Calculated properties

## ZnSO4 (F-43m), at 6 GPa
PET-OMat-S (machine-learned potential) results
volume: 19 Å3/atom
expt.: ZnSO4 (Pnma) at ambient pressure: volume = 11.48 Å³/atom (diffraction)

## Al6MoO12 (R-3)
PET-OMat-S+D3(BJ) (machine-learned potential) results
lowest zone-center optical phonon frequency (negative if imaginary): 208.8 cm⁻¹

## Ba2LaCu2TlO7 (Pmm2), -0.5% axial strain in the [001] direction
r2SCAN results
volume: 15 Å3/atom

## In2PSb (R3m)
PET-OMat-S (machine-learned potential) results
remark: without LO-TO splitting
highest phonon wavenumber at q = 0 (without LO–TO splitting): 277 cm⁻¹

## WHfS4 (P-3m1)
PET-OMat-S (machine-learned potential) results
remark: doubtful: it includes the strain energy of another functional's geometry
formation energy from the elements: -1.0 eV per atom

## rhombohedral RbGeI3
MS2 results
calculated Eg (direct): 0.900 eV

## LaInSeTe (R3m)
PBE results
remark: without LO-TO splitting
highest phonon wavenumber at q = 0 (without LO–TO splitting): 145 cm⁻¹

## GaBP2 (P3m1), under biaxial strain of +1.6% in the (0001) plane
PBE+D3(BJ) results
direction-averaged hole mass mh (harmonic mean): 0.321 m_0
energy difference ΔE with respect to the unstrained lattice: 5.681 meV atom⁻¹
mean biaxial stress (tension positive): 3.660 GPa

## Nb2TiVSe8 (C2/m), -0.75% biaxial strain in the (001) plane
PBEsol results
volume: 20 Å3/atom

## Ge3SiO8 (C2)
HSE06@PBE results
calculated electronic band gap: 5.5 eV

## InAlN2 (P3m1), +1% axial strain in the [0001] direction
PET-MAD-S 1.6 (machine-learned potential) results
volume: 13 Å3/atom

## ZrSiC2 (P3m1), P3m1 site ordering, fraction of unlike pairs = 38%
GLLB-SC results
direction-averaged hole mass mh (harmonic mean): 0.653 m_0